Calculated properties

With r2SCAN meta-GGA, we obtain for Hf₃NbCo₈ (R3m) a maximum local moment m_max of 1.45 Bohr magnetons, a saturation magnetic polarisation J_s of 0.67 T, a magnitude of the spin polarization at the Fermi level of 29 % and an energy advantage of parallel spin alignment over the best alternative arrangement of 11 meV per magnetic atom.

With r2SCAN meta-GGA, we obtain for the (0001) surface plane of NiTa₃S₆ (P6₃22) a surface energy σ of 0.52 J m⁻².

Calculations on ferropseudobrookite (FeTi₂O₅) with r²SCAN+U yield a maximum local moment m_max of 3.40 Bohr magnetons, a saturation magnetic polarisation J_s of 0.00 T and an energy advantage of parallel spin alignment over the best alternative arrangement of -13.1 meV per magnetic atom.

Calculations on Ca₂SnO₄ (Pbam) with r2SCAN meta-GGA yield a ρ of 4.79 g/cm3, an energy above the convex hull of competing phases of -26 meV atom⁻¹ and a cohesive energy of 5.42 eV atom⁻¹.

Calculations on SnTe (Pnma) with HSE06 hybrid DFT yield a calculated minimum direct band gap of 0.95 eV and a bandgap calculated with spin–orbit coupling (SOC) of 0.37 eV. When SnTe (NaCl type, Fm-3m) is measured, the band gap is 0.18 eV (at L). When SnTe (rock salt, Fm-3m) is measured, the band gap is 0.18 eV.

With derived from the RPA on the volume (on r²SCAN's orbitals), we obtain for alpha-Zn₃V₂O₈ a mass density ρ within the random phase approximation (RPA) of 4.835 g/cm3. When it is measured, the density is 5000 kg/m³.

Calculations on the (010) surface of RaBiO2Cl (Cmcm) with r²SCAN+rVV10 (remark: may be polar) yield a surface energy σ of 1.22 J m⁻².

Calculations on TiV₇ (R-3m) with r2SCAN meta-GGA yield a ρ of 5.96 g/cm3, an energy above the convex hull of competing phases of 28 meV atom⁻¹, a cohesive energy of 4.65 eV atom⁻¹ and a density of states at the Fermi level of 1.36 per eV per atom.

Calculations on the (102) surface plane of ScNiGa₅ (P4/mmm) (spin polarisation off) with r2SCAN meta-GGA yield an electron work function of 4.28 eV.

Calculations on PbSnO₄ (Cmmm) with r2SCAN meta-GGA yield a G-modulus of 71 GPa and a Young modulus of 188 GPa.

Calculations on NaGdCu2F8 (I422) with r²SCAN+U yield a ρ of 5.08 g/cm3 and an energy above the convex hull of competing phases of -4 meV atom⁻¹.

With r2SCAN meta-GGA, we obtain for MgSnP2 (I-42d) a formation energy from the elements of -0.41 eV atom⁻¹.

Calculations on Sc₂TiO₅ (Cmc2₁) with r²SCAN0 yield a V/N of 12.3 Å³/atom.

With r2SCAN meta-GGA, we obtain for NaAgAl₂Se₄ (I-4) a ρ of 4.08 g/cm3, an energy above the convex hull of competing phases of 12 meV atom⁻¹ and a cohesive energy of 3.63 eV atom⁻¹.

With r2SCAN meta-GGA, we obtain for CF-type CaAl₂O₄ a ρ of 3.99 g/cm3, an energy above the convex hull of competing phases of 32 meV atom⁻¹ and a cohesive energy of 6.24 eV atom⁻¹. Measurements on CaAl2O4 (orthorhombic) find a density of 2.98 g/cm³ (single crystal).

Calculations on Mg₂MnWO₆ (R3) with r²SCAN+U yield a V/N of 10.9 Å³/atom.